First-principles data

Crystal & Symmetry & Case & Method & Remark & Result & observed \\
\hline
SiWO$_5$ & I4mm & at 10 GPa & HSE06@PBE & - & calculated bandgap 3.67 eV & - \\
Pb$_2$SbAuTe$_5$ & P3m1 & - & rev-vdW-DF2 & - & calculated density 8.158 g cm⁻³; average nearest-neighbour interatomic distance 3.065 angstrom; lattice parameter along the a axis 4.358 angstrom; lattice parameter c 16.97 angstrom; ⟨d$_{NN}$⟩ (Pb site, 6-fold coordination) 3.224 angstrom & - \\
nickel zinc nitride (Ni$_3$ZnN) & Pm$\bar{3}$m & - & PBE & - & lattice parameter along the a axis 3.768 angstrom; calculated density 7.931 g cm⁻³; average nearest-neighbour interatomic distance 2.040 angstrom & a = 3.756 Å (cubic anti-perovskite) \\
monoclinic CrO₆Te & Pm, no. 6 & - & r2SCAN+rVV10 & - & E$_f$ -1.12 eV atom⁻¹ & - \\
potassium sodium titanium oxide (KNaTiO$_3$) & C2/c & -1.5% uniaxial deformation along [010] & PBEsol & - & distance from sodium to the furthest atom in its first coordination sphere 2.325 angstrom; average lateral strain 0.368 % & - \\
cadmium copper oxide (CdCuO$_2$) & P4/mmm & - & CHGNet 0.3.0 (machine-learned potential) & - & G$_H$ 35.88 GPa; E$_{Hill}$ 99.00 GPa; C$_{11}$ 198.2 GPa; C$_{12}$ 120.0 GPa; C$_{13}$ 104.4 GPa; C$_{33}$ 182.1 GPa & - \\
MgCoTi₂O₆ & No. 146 & +2.4% uniaxial strain along [1-100] & RPBE & - & total magnetic moment per atom 0.30 μB per atom & - \\
ordered LuInAl$_{0.5}$Ga$_{0.5}$N$_3$ & Pm & - & PBE & - & calculated density 8.853 g cm⁻³; average nearest-neighbour interatomic distance 2.216 angstrom; lattice parameter along the a axis 5.649 angstrom; b lattice parameter 3.248 angstrom; lattice parameter c 7.771 angstrom; angle β between the conventional lattice vectors a and c 90.25 deg & - \\
PtSSe & C2/m & +3% biaxial strain in the (010) plane & LDA & doubtful: the result may owe much to the strain of another method's geometry & DOS within ~0.2 eV of E$_F$ 0.159 states/eV per atom & - \\
ordered MgHf$_{0.5}$Ti$_{0.5}$O$_3$ & Fm$\bar{3}$m & - & LDA & - & average volume per atom 11.8 Å^3/atom & - \\
α-lithium aluminum oxide & - & +1% biaxial strain parallel to (0001), zero out-of-plane strain & PBEsol & without LO-TO splitting & highest phonon wavenumber at q = 0 (without LO–TO splitting) 701 cm-1 & - \\
antiferroelectric orthorhombic lead hafnate & - & +1% uniaxial deformation along [010] & WC & - & calculated smallest direct gap 2.551 eV & unstrained PbHfO3 (perovskite, Pbam): band gap = 3.4 eV (optical measurement) \\
zirconium tungsten carbide (Zr$_4$WC$_5$) & R$\bar{3}$m & - & MACE-MPA-0 (machine-learned potential) & - & average volume per atom 12.6 Å^3/atom & - \\
cubic ZrO2 & Fm-3m & - & LDA & - & E$_f$ -3.87 eV atom⁻¹ & ZrO2 (baddeleyite, P21/c): formation enthalpy = -1100.6 kJ/mol \\
SrCrSbO$_4$ & Pnma & - & PBE+U & - & E$_f$ -2.26 eV atom⁻¹ & - \\
Sc2O2Se & I4/mmm & - & PBEsol & - & average volume per atom 14.5 Å^3/atom & - \\
InHF$_2$ & P4/mmm & +3% biaxial strain parallel to (001), zero out-of-plane strain & PBE & - & average nearest-neighbour interatomic distance 2.023 angstrom; minimum distance from F to its nearest neighbors 2.191 angstrom; distance from fluorine to the furthest atom in its first coordination sphere 2.191 angstrom & - \\
chalcopyrite CuGaSe2 & I-42d & at 2 GPa & r2SCAN & - & wavenumber of the lowest-lying optical phonon at the Brillouin zone centre (negative if imaginary) 63.35 cm-1 & - \\
β-tetrabromosilane & - & under biaxial strain of +0.5% in the (100) plane & r2SCAN+D3(BJ) & - & lattice parameter along the a axis 10.04 angstrom; b lattice parameter 6.710 angstrom; lattice parameter c 10.22 angstrom; calculated density 3.432 g cm⁻³; average nearest-neighbour interatomic distance 2.194 angstrom; minimum distance from Si to its nearest neighbors 2.193 angstrom & SiBr4 (P21/c): a = 10.285, b = 6.763, c = 10.377 Å (single crystal, 271 K, single-crystal X-ray diffraction, on the paper's own axes); unstrained SiBr4 (phase not stated): density = 3.292 g/cm³ (202 K) \\
ordered CsCl$_{0.5}$Br$_{0.5}$ & P4/mmm & +3.6% biaxial strain parallel to (001), zero out-of-plane strain & PBE+D3(BJ) & - & elastic strain energy 10.52 meV atom⁻¹; mean in-plane normal stress in the tension-positive convention 1.210 GPa & - \\
intermetallic TaMo$_3$ & P2/m & - & SCAN & - & DOS within ~0.2 eV of E$_F$ 0.408 states/eV per atom; average v$_F$ 7.634 10⁵ m/s & - \\
nickel platinum telluride (NiPtTe$_2$) & P$\bar{3}$m1 & - & PBE & - & DOS within ~0.2 eV of E$_F$ 0.648 states/eV per atom; average v$_F$ 5.080 10⁵ m/s & - \\
Sr$_2$CrReO$_6$ (strontium chromium rhenium oxide) & Fm$\bar{3}$m & - & PW91 & doubtful & DOS within ~0.2 eV of E$_F$ 0.255 states/eV per atom; spin polarization ratio near the Fermi energy -99.99 %; largest on-site spin moment 2.325 Bohr magnetons & - \\
intermetallic CoPdCu & P$\bar{3}$m1 & under biaxial strain of -0.75% in the (0001) plane & SevenNet-0 (machine-learned potential) & - & elastic strain energy 1.441 meV atom⁻¹; mean in-plane normal stress in the tension-positive convention -2.437 GPa & - \\
intermetallic InAl$_2$ & I4/mmm & at 4 GPa & PBE & doubtful & DOS within ~0.2 eV of E$_F$ 0.385 states/eV per atom & - \\
ordered Ge$_{0.25}$Si$_{0.75}$O$_2$ & P$\bar{4}$ & +1% uniaxial deformation along [100] & PBEsol & - & elastic strain energy 0.079 meV atom⁻¹; σ (uniaxial, tension positive) 0.574 GPa & - \\
zinc-blende Sn$_{0.5}$Si$_{0.5}$ & - & under biaxial strain of -4.5% in the (111) plane & GFN1-xTB (tight binding) & - & average volume per atom 26.1 Å^3/atom & - \\
tantalum tungsten carbide (Ta$_2$WC$_3$) & P$\bar{3}$m1 & - & r2SCAN & - & DOS within ~0.2 eV of E$_F$ 0.363 states/eV per atom & - \\
hafnium zirconium tungsten carbide (Hf$_2$ZrWC$_4$) & C2/m & under biaxial strain of -0.5% in the (100) plane & SevenNet-l3i5 (machine-learned potential) & - & average volume per atom 12.1 Å^3/atom & - \\
ordered Hf$_{0.25}$Ti$_{0.75}$O$_2$ & Fmm2 & at 3 GPa & PET-OMat-S+D3(BJ) (machine-learned potential) & - & average volume per atom 25.7 Å^3/atom & - \\
BaCdSi2 & Amm2 & - & PBEsol & - & wavenumber of the lowest-lying optical phonon at the Brillouin zone centre (negative if imaginary) 63.24 cm-1 & - \\
intermetallic W$_6$RhPt & P4/mmm & under biaxial strain of -2% in the (001) plane & MACE-MPA-0 (machine-learned potential) & - & elastic strain energy 11.43 meV atom⁻¹; mean in-plane normal stress in the tension-positive convention -6.295 GPa & - \\